{"formula": "AlB2-type YB2", "sg": "P6/mmm", "xc": "DFT (r2SCAN)", "bulk modulus [GPa]": 167}
{"formula": "IrAgRb₂F₆", "sg": "#225", "xc": "DFT-PBEsol", "theoretical direct band gap [eV]": 1.33}
{"formula": "GaPbLiF₆", "sg": "#163", "xc": "DFT (r2SCAN)", "E_f [eV per atom]": -2.88}
{"formula": "Li2HfO3", "sg": "C2/c", "xc": "DFT (r2SCAN)", "theoretical density [g/cm^3]": 6.70, "energy relative to the most stable decomposition products [meV atom⁻¹]": -23, "E_coh per atom [eV per atom]": 6.01, "expt.": "Li2HfO3 (Cc): density = 6.54 g/cm³ (directly measured, not X-ray density)"}
{"formula": "Fe₂OCl₄·4H₂O", "sg": "#111", "xc": "r²SCAN+rVV10", "average volume per atom [Å3/atom]": 15.0}
{"formula": "MoAcO₃", "sg": "#62", "xc": "r²SCAN+U", "maximum on-site magnetic moment [μB]": 1.68, "μ_0M [T]": 0.00, "energy of the lowest non-ferromagnetic order relative to the ferromagnetic state [meV per magnetic atom]": -116}
{"formula": "Cs₂TeCl₄F₂", "sg": "#139", "xc": "r²SCAN+rVV10", "theoretical energy gap [eV]": 2.84}
{"formula": "KSrGdWO6", "sg": "F-43m", "xc": "DFT (r2SCAN)", "theoretical density [g/cm^3]": 6.45, "energy relative to the most stable decomposition products [meV atom⁻¹]": 43, "E_coh per atom [eV per atom]": 6.07}
{"formula": "Mn₃PN₄", "sg": "#215", "xc": "DFT (r2SCAN)", "average volume per atom [Å3/atom]": 10.8}
{"formula": "defect chalcopyrite Ga₂ZnS₄", "sg": "#82", "xc": "hybrid DFT (HSE06)", "theoretical direct band gap [eV]": 3.61}
{"formula": "V₂BiNaO₆", "sg": "#107", "xc": "DFT-PBEsol", "maximum on-site magnetic moment [μB]": 0.62, "μ_0M [T]": 0.00, "energy of the lowest non-ferromagnetic order relative to the ferromagnetic state [meV per magnetic atom]": -21}
{"formula": "NaV2Se2F", "sg": "I4mm", "xc": "DFT (r2SCAN)", "E_f [eV per atom]": -1.52}
{"formula": "SrN₂", "sg": "#139", "xc": "hybrid DFT (HSE06)", "theoretical direct band gap [eV]": 1.70}
{"formula": "ScP", "sg": "F-43m", "xc": "r²SCANh", "E_f [eV per atom]": -1.19, "expt.": "ScP (Fm-3m): formation enthalpy = -343 kJ/mol, or -1.78 eV/atom (298 K, Knudsen effusion at 1767-2209 K)"}
{"formula": "CdAgLuTe₃", "sg": "#160", "xc": "hybrid DFT (HSE06)", "theoretical energy gap [eV]": 1.68}
{"formula": "ordered Cs₀.₇₅Na₀.₂₅Au", "sg": "#217", "xc": "DFT (r2SCAN)", "E_f [eV per atom]": -0.25}